First-principles data

C₃NbTa₂ (I4/mmm, No. 139)
functional: PBE
a-axis lattice constant: 3.165 Å
unit-cell edge length c: 13.47 Å

zinc-blende GaBi (F-43m), (110) surface, 11.2 Å film
functional: PBEsol
remark: doubtful
density of electronic states g(E) within roughly 0.2 eV on either side of the Fermi level: 0.054 states/eV per atom

BiSbSeTe₂ (Cm, No. 8)
functional: PBEsol
minimum distance between any two atoms: 2.866 Å

Al₂Ga₂InSb₅ (11-20) surface (R3m, No. 160), 8.9 Å slab
functional: SevenNet-0 (machine-learned potential)
surface energy per unit area: 0.4 J m-2

ordered In₀.₅Ga₀.₅P (Cm, No. 8), point defect As_P (site 2 of 6), 1-in-18 replacement
functional: r2SCAN
a-axis lattice constant: 13.53 Å
unit-cell edge length b: 3.996 Å
unit-cell edge length c: 11.46 Å
avg. dopant–NN distance (4 neighbors): 2.452 Å
volume change per atom: 0.679 %

epsilon-indium monoselenide, two-dimensional crystal, 3L
functional: PBE+D3(BJ)
harmonic mean of the directional hole effective masses: 1.514 m0

O₄TaW (Cmmm, No. 65), point defect Cl_O (next to 1 Ta and 2 W), 25% Cl doping
functional: PBE
density of electronic states g(E) within roughly 0.4 eV on either side of the Fermi level: 0.428 states/eV per atom

ε-gallium(II) telluride (P-6m2, No. 187), two-dimensional crystal, layer number N = 1
functional: HSE06@PBE
calculated smallest valence-to-conduction band gap at the same k-point: 2.635 eV
experiment: GaTe (P63/mmc): smallest direct gap = 1.45 eV (film, optical transmission)